First-principles data

| crystal | space group | functional | remark | result | experiment |
|---|---|---|---|---|---|
| TaRuAgCu | Pmmm, #47 | AM05 | - | ΔH_f 0.12 eV atom⁻¹ | - |
| titanium disulphide (TiS₂) | P6₃mc, #186 | LDA | - | average volume per atom 17.7 A^3/atom | TiS2 (C2/m): volume = 39.12 Å³/atom (diffraction) |
| CoAg₂SnSe₄ | I4̄, #82 | LDA | not the ground state | DOS near E_F (about ±0.2 eV) 0.531 states/eV per atom; spin polarization near E_F -41.34 %; max. atomic spin moment m_s 1.787 μB | - |
| V₂S | P4/nmm, #129 | r2SCAN+rVV10 | - | DOS near E_F (about ±0.2 eV) 0.682 states/eV per atom | - |